Simulation summary

Compound & Space group & Functional & Density of states N(E) averaged over approximately E$_{F}$ ± 0.2 eV [states/eV per atom] & Free-carrier plasma energy averaged over all directions [eV] & Orientation-averaged ρλ product [10⁻¹⁶ Ω m²] & experiment \\
\hline
MgCNi$_{3}$ & Pm$\bar{3}$m & DFT (PBE) & 0.882 & 3.277 & 11.57 & plasma energy = 2.11 eV (polycrystal, 300 K, Drude-Lorentz fit to infrared conductivity) \\